Simulation summary

Calculations on tetragonal zircon VBiO4 in I41/amd, tetragonal with DFT (PBE) yield a volume of 15 Å³ per atom. In experiments on VBiO4 (I41/amd), the volume is 14.63 Å³/atom (diffraction). Calculations on MnCs3F5 in P4/mmm, tetragonal with r2SCAN+U yield an energy of formation of -3.0 eV per atom.